AgInW2O8 (P2/c): theory against experiment

Volume. Calculations give 12.42 Å³/atom with r2SCAN+rVV10, 12.45 Å³/atom with PET-MAD-S 1.6+D3(BJ) (machine-learned potential), 12.6 Å³/atom with DFT (r2SCAN), 13.36 Å³/atom with MACE-MPA-0 (machine-learned potential), 12.77 Å³/atom with hybrid DFT (HSE06) and 12.44 Å³/atom with DFT-PBEsol. In the lab it is 12.95 Å³/atom (diffraction).